AgC4NH3I (P-1): calculated and measured properties

### Band gap
| source | value | notes |
|---|---|---|
| lab | 2.92 eV | optical gap, powder, diffuse reflectance |
| HSE06 | 2.58 eV | calculated |
| r2SCAN+rVV10 | 1.77 eV | calculated |